DFT results

When HfWSe2Te2 (P3m1) is calculated with rVV10, the density of states within about 0.2 eV of the Fermi level is 0.344 states/eV per atom, the shear modulus (Hill average) is 13.79 GPa, the Young's modulus (Hill average) is 36.75 GPa, the elastic constant C11 is 73.01 GPa, the elastic constant C12 is 41.50 GPa and the elastic constant C13 is 16.82 GPa.
When MoNaCsCl₆ (P312) (-1.2% biaxial strain in the (0001) plane) is calculated with LDA, the magnetic moment is 0.22 μB/atom.
We ran GGA-PBEsol on Al3P2As (I-4m2) and found that its formation energy is -0.52 eV/atom.
We ran r²SCAN on AgTaSe3 (Cmcm) and found that its lowest optical phonon at the zone centre (negative if imaginary) is 27.08 cm⁻¹.
We ran r²SCAN+rVV10+SOC on Pb₄SrSe₄S (Immm) and found that its volume is 28.6 Å³/atom.
When Pt₃RuSr₈ (Pm-3m) is calculated with r²SCAN, the bulk modulus is 35 GPa.
When ordered VI₀.₂₅Br₁.₇₅ (P3m1) is calculated with HSE06+D3(BJ) (remark: not the ground state), the largest spin moment on one atom is 2.696 μB.
When W (Im-3m) is calculated with r²SCAN+rVV10, the density of states within about 0.2 eV of the Fermi level is 0.398 states/eV per atom, the mean Fermi velocity is 8.735 10⁵ m/s, the Drude plasma energy (mean over directions) is 7.704 eV and the resistivity times mean free path, ρλ (mean over directions) is 8.580 10⁻¹⁶ Ω m². Experiment gives W (Im-3m) a plasma energy of 6.4 eV. Experiment gives W (Im-3m) a product of resistivity and mean free path of 10.1 10⁻¹⁶ Ω m² (film, by Fuchs' model, Fuchs-Sondheimer fit of resistivity against thickness).
We ran PET-MAD-S 1.6 (machine-learned potential) on PtAg₂F₆ (R-3) and found that its volume is 14.3 Å³/atom.
When CuWNbTi (Pmmm) is calculated with GGA-PBEsol, the lowest optical phonon at the zone centre (negative if imaginary) is 122.7 cm⁻¹, the electron-phonon coupling constant λ is 0.499 and the electrons' mean free path at 300 K is 4.647 nm.
We ran PET-OMat-S (machine-learned potential) on NaCl-type SnSe (-4.5% uniaxial strain along [111]) and found that its lowest optical phonon at the zone centre (negative if imaginary) is -41.40 cm⁻¹.
We ran HSE on RhMgBa₂ (R3m) and found that its density of states within about 0.2 eV of the Fermi level is 0.759 states/eV per atom and its mean Fermi velocity is 3.945 10⁵ m/s.
We ran GGA-PBEsol on KYO2 (P63/mmc) and found that its static dielectric constant is 13.9.
When cubic diamond (C) is calculated with HSE12+SOC, the calculated band gap is 5.70 eV. In experiments on it, the band gap is 5.48 eV (diamond, 0 K).
We ran PET-OMAD-S (machine-learned potential) on Cu₂Ca₂NAs (P-6m2) and found that its volume is 16.4 Å³/atom.
We ran GFN1-xTB (tight binding) on WZ InP (-2.4% uniaxial strain along [11-20]) and found that its volume is 26.5 Å³/atom. As measured, unstrained InP (F-43m) has a volume of 25.41 Å³/atom (diffraction).
We ran r²SCAN on beta-PbO2 (P42/mnm) (-0.75% uniaxial strain along [100]) and found that its energy relative to the unstrained cell is 0.148 meV/atom and its uniaxial stress, positive in tension is -0.460 GPa.
When CsHg2 (Imma) is calculated with r²SCAN+SOC, the density of states within about 0.2 eV of the Fermi level is 0.668 states/eV per atom.
When SrCaSi (F-43m) is calculated with r²SCAN (remark: without LO-TO splitting), the highest zone-center phonon is 206 cm-1.
When In₂Se (R-3m) (on the lattice of In2S) is calculated with GGA-PBEsol, the lowest optical phonon at the zone centre (negative if imaginary) is 55.90 cm⁻¹.
When Al₅N₂As₂Sb (R3m) is calculated with r²SCAN (remark: without LO-TO splitting), the highest zone-center phonon is 726 cm-1.
When V₆C₃N (R3) is calculated with r²SCAN+SOC, the density of states within about 0.2 eV of the Fermi level is 0.633 states/eV per atom.
We ran HISS on Ga-III and found that its calculated band gap is 0.00 eV. As measured, Ga (Cmce) has a band gap of 0 eV (a metal, no gap).
When Pb3GeS4 (Amm2) (on the lattice of Pb3SnS4) is calculated with GGA-PBEsol (remark: without LO-TO splitting), the highest zone-center phonon is 296 cm-1.
We ran GW (G0W0 from HSE06) on TaAuF₆ (P4₂/mcm) and found that its calculated smallest direct gap is 5.516 eV.
We ran r²SCAN+SOC on ZnO (P4₂/mmc) and found that its density of states within about 0.2 eV of the Fermi level is 0.031 states/eV per atom.
When Sc2N (R-3m) is calculated with rMS-RPBEl, the volume is 16.5 Å³/atom.
We ran GFN1-xTB (tight binding) on r-BN (R3m) (+1% uniaxial strain along [11-20]) and found that its volume is 9.3 Å³/atom. In experiments on unstrained BN (F-43m), the volume is 5.91 Å³/atom (diffraction).
We ran HSE12 on MgPd₂Zr (Fm-3m) (remark: doubtful) and found that its mean Fermi velocity is 7.167 10⁵ m/s.
When SnHgAgCuS₄ (I-4) is calculated with vdW-DF3-opt1, the formation energy is -0.34 eV/atom.
When Ti3Ru (Immm) is calculated with GGA-PBEsol (remark: without LO-TO splitting), the highest zone-center phonon is 290 cm-1.
We ran PET-MAD-S 1.6 (machine-learned potential) on wolframite InTaO4 (P2/c) and found that its mean lattice thermal conductivity at 300 K is 12.06 W/(m K) and its mean lattice thermal conductivity at 300 K with a single isotope of each element is 12.07 W/(m K).